Simulation summary

alpha-cristobalite germanium dioxide (P41212) / PBEsol (remark: without LO-TO splitting) / highest Γ-point phonon frequency 908 cm^-1; vs observed: GeO2 (rutile, P42/mnm): highest zone-centre phonon = 870 cm⁻¹ (single crystal, nonpolarized backscattering Raman)
Ge13C3 (R3m) / PET-MAD-S 1.6 (machine-learned potential) (remark: without LO-TO splitting) / highest Γ-point phonon frequency 700 cm^-1
MoIr3Co2 (P-6m2) / PET-OMat-S (machine-learned potential) (remark: without LO-TO splitting) / highest Γ-point phonon frequency 250 cm^-1
Mo2RhAl (P4/mmm) / HSE06 (remark: without LO-TO splitting) / highest Γ-point phonon frequency 373 cm^-1